First-principles data

compound & space group & system & functional & remark & result & experiment \\
\hline
BaMoN2 & P4/nmm, No. 129 & - & SCAN & - & near-Fermi-level density of states (DOS, window half-width ≈ 0.2 eV) 0.936 states/eV per atom & - \\
L12 AgCu3 & - & on the lattice of PdCu3 & r²SCAN & doubtful & average electron speed at the Fermi level 9.387 10⁵ m/s & - \\
magnesium oxide & P3m1, No. 156 & - & HSE & - & calculated minimum vertical band gap 5.238 eV & MgO (rock-salt, Fm-3m): band gap = 7.8 eV (approximate) \\
BaAlAs2O8 & P-3m1, No. 164 & - & SCAN+rVV10 & - & near-Fermi-level density of states (DOS, window half-width ≈ 0.4 eV) 0.556 states/eV per atom & - \\
In2Al3P5 & I-4m2, No. 119 & at 3 GPa & GGA-PBEsol & - & lowest zone-centre optic mode frequency (negative when imaginary) 53.38 cm^-1 & - \\
Pb2SSe & C2/m, No. 12 & - & r²SCAN & doubtful & mh* (harmonic average over directions) 0.145 mₑ & - \\
Mn2SiMoC4 & P3m1 & - & GGA-PBEsol & without LO-TO splitting & highest phonon wavenumber at q = 0 (without LO–TO splitting) 810 cm^-1 & - \\
BeHgGeS4 & I-4, No. 82 & - & HISS & - & calculated electronic band gap 3.25 eV & - \\
K6Hg3O & C2/m, No. 12 & at 2 GPa & r²SCAN & without LO-TO splitting & highest phonon wavenumber at q = 0 (without LO–TO splitting) 304 cm^-1 & - \\
TiSi3C4 & Amm2, No. 38 & +2.25% uniaxial strain along [010], other dimensions held & DD-r2SCANH & - & calculated electronic band gap 2.30 eV & - \\
Mo5GeSi4 & P4/mmm, No. 123 & - & PET-MAD-S 1.6 (machine-learned potential) & - & V/N 14.0 Å³/atom & - \\
SnGe7Si4 & P1, No. 1 & - & r²SCAN & - & calculated electronic band gap 0.58 eV & - \\
LaLuS2 & R-3m, No. 166 & - & HSE & - & lowest zone-centre optic mode frequency (negative when imaginary) 82.19 cm^-1 & - \\
strontium selenate & I41/a, No. 88 & -1.5% biaxial strain in the (001) plane & LDA & - & V/N 13.0 Å³/atom & unstrained SrSeO4 (P21/c): volume = 14.52 Å³/atom (diffraction) \\
zinc silicon nitride & I-42d, No. 122 & at 10 GPa & r²SCAN & - & V/N 9.8 Å³/atom & - \\
La2ZnSi & Pmc21, No. 26 & - & GGA-PBEsol & doubtful & electron-phonon resistivity at 300 K 172.8 uOhm cm & - \\
IrPdO4 & Cmmm, No. 65 & - & GGA-PBEsol & - & lowest zone-centre optic mode frequency (negative when imaginary) -127.9 cm^-1 & - \\
PdTeSe & Pmn21, No. 31 & - & GGA-PBEsol & - & near-Fermi-level density of states (DOS, window half-width ≈ 0.2 eV) 0.532 states/eV per atom; unscreened plasma energy averaged over polarisation directions 3.740 eV; direction-averaged ρλ 18.59 10⁻¹⁶ Ω m²; energy difference ΔE with respect to the P3m1 phase 59.93 meV atom⁻¹ & - \\
Ga5PAsSb3 & R3m, No. 160 & +0.5% uniaxial strain along [11-20] & HSE & - & V/N 26.0 Å³/atom & - \\
SrLaPd2As2 & P-3m1 & - & r²SCAN & - & phonon-induced electrical resistivity parallel to the basal plane at 300 K 14.78 uOhm cm; phonon-limited electrical resistivity ρc at 300 K 1009 uOhm cm; electron-phonon interaction constant lambda 0.254; electron mean free path (EMFP) at 300 K 13.64 nm & - \\
Pt3Cu2 & R-3m, No. 166 & at 12 GPa & GGA-PBEsol & - & lowest zone-centre optic mode frequency (negative when imaginary) 51.77 cm^-1 & - \\
ScYN2 & P4mm, No. 99 & - & SCAN & doubtful & CBM effective mass 0.23 mₑ & - \\
RbLiWO4 & I-4 & - & B3PW91 & - & calculated minimum vertical band gap 6.852 eV & - \\
RhPd & P3m1, No. 156 & - & HSE & - & near-Fermi-level density of states (DOS, window half-width ≈ 0.2 eV) 1.009 states/eV per atom; average electron speed at the Fermi level 3.838 10⁵ m/s & - \\
MgHg3ZnTe5 & R3m & - & HSE & - & calculated electronic band gap 0.54 eV & - \\
Ta5NbSi4 & P4/m & - & r2SCAN+D3(BJ) & - & V/N 15.5 Å³/atom & - \\
TaMo5 & C2/m, No. 12 & - & PET-MAD-S 1.6 (machine-learned potential) & - & V/N 16.1 Å³/atom & - \\
YBaCuFeO5 & P4mm & +2% uniaxial strain along [001] & GGA-PBEsol & not the ground state; without LO-TO splitting & highest phonon wavenumber at q = 0 (without LO–TO splitting) 598 cm^-1 & unstrained YBaCuFeO5 (alloy, P4/mmm): highest zone-centre phonon = 675 cm⁻¹ (300 K, Raman) \\
RbKN2F & C2/m, No. 12 & - & GGA-PBEsol & - & polycrystalline P-wave velocity 3.761 km/s; shear sound speed (polycrystalline) 2.073 km/s; Debye temperature (elastic) 255.2 K & - \\
VMoS4 & Amm2, No. 38 & - & r2SCAN+D3(BJ) & - & lowest zone-centre optic mode frequency (negative when imaginary) 172.4 cm^-1 & - \\
CsRbPdH2 & R3m, No. 160 & - & r²SCAN & doubtful & mh* (harmonic average over directions) 3.622 mₑ & - \\
Ba2NiPt2 & P-3m1, No. 164 & - & LAK & - & near-Fermi-level density of states (DOS, window half-width ≈ 0.4 eV) 0.770 states/eV per atom & - \\